| formula | space group | system | functional | remark | result | measured |
|---|---|---|---|---|---|---|
| NaC3H2O3N3·H2O | P-1 | - | r2SCAN+rVV10 | - | mass-specific isochoric heat capacity at 298 K 1.03 J g⁻¹ K⁻¹ | - |
| SrO | P6_3/mmc, No. 194 | at T = 600 K | r²SCAN | - | median heat-carrier MFP 14 nm; thermal-conductivity-weighted median phonon group velocity 2.9 km/s; median heat-carrier lifetime 3.3 ps | - |
| MnMg2CaS4 | I4/mmm, No. 139 | - | r2SCAN and HSE06 | - | high-frequency dielectric constant 5.32; ionic dielectric constant 17.4; refractive index n 2.31; birefringence magnitude 0.022; below-gap reflectance 0.156; αel 21.5 Å³ per formula unit | - |
| Pb2As3O6Br | P2_1/m, No. 11 | electron transport | r2SCAN+SOC | - | maximum power factor per unit relaxation time (PF/τ) at 300 K 6.7 ×10¹⁰ W/(m K² s); maximum power factor per unit relaxation time (PF/τ) at 600 K 12 ×10¹⁰ W/(m K² s); maximum power factor per unit relaxation time (PF/τ) at 900 K 14 ×10¹⁰ W/(m K² s) | - |
| Rb2PdH4 | P42/mnm | - | r²SCAN | - | u_rms of Rb along c at 298 K 0.184 Å; rms thermal displacement of Rb atoms normal to the c axis at 298 K 0.170 Å; u_rms of Pd along c at 298 K 0.155 Å; rms thermal displacement of Pd atoms normal to the c axis at 298 K 0.146 Å; u_rms of H along c at 298 K 0.207 Å; rms thermal displacement of H atoms normal to the c axis at 298 K 0.226 Å | - |
| hexagonal Co3N | - | at T = 300 K | r²SCAN | metallic, and in good metals electrons carry most of the heat; the lattice part leaves out scattering by electrons, so may be too high | lattice thermal conductivity κL in the a direction 9.1 W m-1 K-1; lattice contribution to the b-axis thermal conductivity 9.1 W m-1 K-1; lattice part of the thermal conductivity along c 12 W m-1 K-1 | - |
| Sr6InCrB6O18 | R-3, No. 148 | - | r2SCAN+U and HSE06 | - | highest longitudinal-optic (LO) polar mode frequency 1352 cm⁻¹ | - |
| Pd5MgP | P4/mmm, No. 123 | - | r²SCAN | - | plasma frequency ωp 4.2 eV; root-mean-square Fermi velocity 0.63 ×10⁶ m/s; logarithmic moment ωln of the Eliashberg function 16 meV; ħω̄_2 22 meV; EPC constant λ × second moment of the phonon energy ⟨ω²⟩ 83 meV²; λ-weighted median phonon energy 16 meV | - |
| Pd2CuBaF8 | P-1, No. 2 | - | HSE06 | - | high-frequency dielectric constant 2.69; refractive index n 1.64; birefringence magnitude 0.133; below-gap reflectance 0.059; αel 15.3 Å³ per formula unit | - |
| HgZn3Se4 | Pmn21 | - | r²SCAN | - | implicit (volume expansion) part of the temperature derivative of the energy gap at 300 K -0.03 meV/K; lattice expansion contribution to the zero-point renormalization of the band gap -11 meV; thermal expansion contribution to the band gap renormalization at 300 K (including zero-point expansion) -13 meV | - |
| SnHgAg2S4 | I-42m, No. 121 | electron transport | HSE06+SOC | - | maximum power factor per unit relaxation time (PF/τ) at 300 K 1.4 ×10¹⁰ W/(m K² s); maximum power factor per unit relaxation time (PF/τ) at 600 K 3.9 ×10¹⁰ W/(m K² s); maximum power factor per unit relaxation time (PF/τ) at 900 K 7.1 ×10¹⁰ W/(m K² s) | - |
| AlMnCoO4 | P4_122, No. 91 | at T = 600 K | r2SCAN+U | - | 100 × F_cubic/F_harmonic at classical thermal displacements 21; Γ_4ph as a percentage of Γ_total for heat-carrying phonons 5; coherences' conductivity κC as a percentage of total lattice thermal conductivity 14 | - |
| GaFeTeO6 | P-31c, No. 163 | at T = 600 K | r2SCAN+U | - | intragrain lattice thermal conductivity along a for a grain size of 100 nm 3.7 W m-1 K-1; grain-interior phonon thermal conductivity parallel to b at 100 nm grain size 3.7 W m-1 K-1; κL along c in a single 100 nm grain 3.4 W m-1 K-1 | - |
| monoclinic YK3F6 | - | electron transport | r2SCAN+SOC | - | thermoelectric power (TEP) at 300 K with doping of 1e+18 per cubic centimetre -424 μV/K; thermoelectric power (TEP) at 300 K with doping of 1e+19 per cubic centimetre -232 μV/K; thermoelectric power (TEP) at 300 K with doping of 1e+20 per cubic centimetre -78 μV/K | - |
| beta1-Cu3Al | Fm-3m | electrons | r2SCAN+SOC | The undoped crystal's own electrons and holes change the coefficient by 10 μV/K or more up to 10²¹ per cm³ at 300 K, up to 10²¹ at 600 K and up to 10²¹ at 900 K, and the second set's often at heavier doping and lower temperature too. Those values hang on the overlap, and on giving electrons and holes the same relaxation time. r2SCAN can close a real gap | maximum power factor per unit relaxation time (PF/τ) at 300 K 0.00098 ×10¹⁰ W/(m K² s); maximum power factor per unit relaxation time (PF/τ) at 600 K 0.0051 ×10¹⁰ W/(m K² s); maximum power factor per unit relaxation time (PF/τ) at 900 K 0.0085 ×10¹⁰ W/(m K² s) | - |
| In2IrBa | Cmcm, No. 63 | - | PBEsol+SOC | - | superconducting Tc for a Coulomb pseudopotential of 0.10 0.57 K; superconducting Tc for a Coulomb pseudopotential of 0.16 0.10 K | - |
| NiMg2La | Cmcm, No. 63 | - | r²SCAN | - | electron-phonon coupling parameter λep 0.53; percentage of the electron-phonon coupling constant λ from the three lowest branches 39 %; superconducting transition temperature 1.0 K; Tc^aniso 1.2 K; McMillan Tc 1.2 K; Allen–Dynes Tc 1.2 K | - |
| PbSe | Cm, No. 8 | - | r2SCAN+rVV10 | - | first moment of the normalized lead partial phonon density of states 64 cm⁻¹; first moment of the normalized selenium partial phonon density of states 116 cm⁻¹ | - |
| GaGeO3 | P-31m | - | r²SCAN | - | highest longitudinal-optic (LO) polar mode frequency 785 cm⁻¹ | - |
| BaNi3V2O10H2 | R-3m, No. 166 | - | r2SCAN+U | - | average volume per atom 12 Å^3/atom | BaNi3V2O10H2 (C2/m): volume = 11.60 Å³/atom (293 K, diffraction) |
| ScSr3P3 | Pnma, No. 62 | - | r2SCAN+rVV10 | without LO-TO splitting | ω_max(Γ) 352 cm⁻¹ | - |
| ScV2O6 | Cm | at 300 K | r2SCAN+U | - | median heat-carrier MFP 6.7 nm; thermal-conductivity-weighted median phonon group velocity 3.3 km/s; median heat-carrier lifetime 1.9 ps | - |
| Be12V | I4/mmm, No. 139 | - | r²SCAN | - | high-frequency edge of the phonon DOS 901 cm⁻¹; average phonon wavenumber 508 cm⁻¹; Debye temperature ΘD based on the mean phonon frequency ⟨ω⟩ 975 K; width of the largest phonon bandgap 0 cm⁻¹; vibrational energy at 0 K 94.6 meV/atom; mass-specific isochoric heat capacity at 298 K 1.26 J g⁻¹ K⁻¹ | - |
| MgZnSe2 | Pnma | - | r2SCAN+rVV10 | - | F_vib(50 K) 30 meV/atom; F_vib(100 K) 25 meV/atom; F_vib(200 K) 3 meV/atom; F_vib(298 K) -29 meV/atom; F_vib(600 K) -172 meV/atom; F_vib(1000 K) -420 meV/atom | - |